{"formula": "Al5InNP3As2", "sg": "Pm", "xc": "SCAN0", "computed VBM–CBM gap [eV]": 1.50}
{"formula": "Cu3Au-type PdCu3", "case": "uniaxial [110] strain of +1.5%, laterally clamped", "measured": "unstrained PdCu3 (Fm-3m): band gap 0 eV (a metal, no gap)", "xc": "hybrid DFT (HSE06)", "computed VBM–CBM gap [eV]": 0.00}
{"formula": "triclinic C10H12N2O8S2", "sg": "P-1", "case": "at 0.5 GPa", "xc": "HSE06+D3(BJ)", "computed VBM–CBM gap [eV]": 5.12}
{"formula": "monoclinic C7H4BrNS", "sg": "P2_1", "case": "at 3 GPa", "xc": "GW (G0W0@PBEsol)", "computed VBM–CBM gap [eV]": 3.86}
{"formula": "orthorhombic TiNi5", "sg": "Cmmm", "case": "+1.5% biaxial strain in (001), no Poisson relaxation", "xc": "r²SCAN+rVV10", "computed VBM–CBM gap [eV]": 0.00}
{"formula": "monoclinic FeOBr", "sg": "P2/c", "xc": "B1WC", "remark": "doubtful", "computed VBM–CBM gap [eV]": 2.21}
{"formula": "monoclinic MnRh2Pt6", "sg": "C2/m", "xc": "hybrid DFT (HSE06)", "remark": "not the ground state", "computed VBM–CBM gap [eV]": 0.00}
{"formula": "tetragonal La10Ag8LiZn", "sg": "I4/mmm", "xc": "hybrid DFT (HSE06)", "computed VBM–CBM gap [eV]": 0.00}
{"formula": "orthorhombic Cd5Ir6Al", "sg": "Immm", "xc": "WC", "computed VBM–CBM gap [eV]": 0.00}
{"formula": "ZnAl2S4", "sg": "P-3m1", "measured": "ZnAl2S4 (layered hexagonal): band gap 4.36 eV", "xc": "B1WC", "computed VBM–CBM gap [eV]": 1.73}
{"formula": "orthorhombic RuPd3Ni2Si3", "sg": "Amm2", "xc": "rVV10", "computed VBM–CBM gap [eV]": 0.00}
{"formula": "hexagonal La2Pt8NiPd", "sg": "P6/mmm", "case": "-2% isotropic strain within the (10-10) plane", "xc": "hybrid DFT (HSE06)", "computed VBM–CBM gap [eV]": 0.00}
{"formula": "trigonal RbMnVF6", "sg": "P312", "case": "at the lattice parameters of KMnVF6", "xc": "PBEsol+DMFT", "computed VBM–CBM gap [eV]": 2.83}
{"formula": "C6H16ClN", "sg": "P31c", "xc": "HSE06+D3(BJ)", "computed VBM–CBM gap [eV]": 7.12}
{"formula": "trigonal TaSn2SSe5", "sg": "P3m1", "xc": "TASK", "computed VBM–CBM gap [eV]": 0.00}
{"formula": "Hg4Cu3", "sg": "I4/mmm", "xc": "optB88-vdW", "remark": "doubtful: it relaxed to a cell whose proportions differ from the given one's by over 8%", "computed VBM–CBM gap [eV]": 0.00}
{"formula": "rhombohedral BaTl2Se2O8", "sg": "R-3m", "case": "+3.6% [0001]/[11-20] shear strain", "xc": "DFT-PBEsol", "computed VBM–CBM gap [eV]": 3.33}
{"formula": "rhombohedral CaZnC2O6", "sg": "R-3", "xc": "DFT (r2SCAN)", "computed VBM–CBM gap [eV]": 4.80}
{"formula": "orthorhombic Re5Fe", "sg": "Cmmm", "case": "at the lattice parameters of Mn5Fe", "xc": "HSE12s", "computed VBM–CBM gap [eV]": 0.00}
{"formula": "orthorhombic Pt2NiCuAl6", "sg": "Amm2", "xc": "hybrid DFT (HSE06)", "computed VBM–CBM gap [eV]": 0.00}
{"formula": "monoclinic IrSb3Se3S5", "sg": "Cm", "xc": "rSCAN", "computed VBM–CBM gap [eV]": 0.00}
{"formula": "trigonal SrRu2O6", "sg": "P-31m", "case": "+1.5% biaxial strain in (11-20), no Poisson relaxation", "measured": "unstrained SrRu2O6 (P-31m): band gap 0.4 eV (single crystal, 10 K, Ru L3 RIXS)", "xc": "DFT (LDA)", "computed VBM–CBM gap [eV]": 0.00}
{"formula": "tetragonal MnPd2Pt9", "sg": "P4/mmm", "xc": "hybrid DFT (HSE06)", "computed VBM–CBM gap [eV]": 0.00}
{"formula": "trigonal SiC", "sg": "P3m1", "case": "+1% strain applied along the [1-100] axis", "measured": "unstrained SiC (phase not stated): band gap 3.2 eV", "xc": "DFT (LDA)", "computed VBM–CBM gap [eV]": 1.62}
{"formula": "cubic NbCu3", "sg": "Pm-3m", "xc": "hybrid DFT (HSE06)", "computed VBM–CBM gap [eV]": 0.00}
{"formula": "triclinic C18H10Cl2O2S2", "sg": "P-1", "case": "-1.5% strain applied along the [100] axis", "measured": "unstrained C18H10Cl2O2S2 (P-1): optical gap 2.08 eV (295 K, optical spectroscopy)", "xc": "DFT (LDA)", "computed VBM–CBM gap [eV]": 1.24}
{"formula": "tetragonal Zr2RuGe2", "sg": "P4/mbm", "case": "+0.5% strain applied along the [110] axis", "xc": "hybrid DFT (HSE06)", "computed VBM–CBM gap [eV]": 0.00}
{"formula": "hexagonal SiGe", "sg": "P-6m2", "measured": "Si0.5Ge0.5 (alloy, amorphous): optical gap 1.43 eV (film, hydrogenated a-Si,Ge:H, about 50 at.% Ge, magnetron sputtered, Tauc plot)", "xc": "DFT-PBEsol", "computed VBM–CBM gap [eV]": 0.25}
{"formula": "trigonal VTeSe", "sg": "P-3m1", "case": "at the lattice parameters of SnTeSe", "xc": "DFT (LDA)", "computed VBM–CBM gap [eV]": 0.00}
{"formula": "rhombohedral Sr2BiSbO6", "sg": "R-3", "case": "at 4 GPa", "xc": "hybrid DFT (HSE06)", "computed VBM–CBM gap [eV]": 3.41}
{"formula": "cubic Au3SbO4", "sg": "P-43n", "xc": "vdW-DF-cx", "computed VBM–CBM gap [eV]": 0.00}
{"formula": "La3MnAlS7", "sg": "P63", "case": "spins ferromagnetic", "xc": "TM", "computed VBM–CBM gap [eV]": 0.73}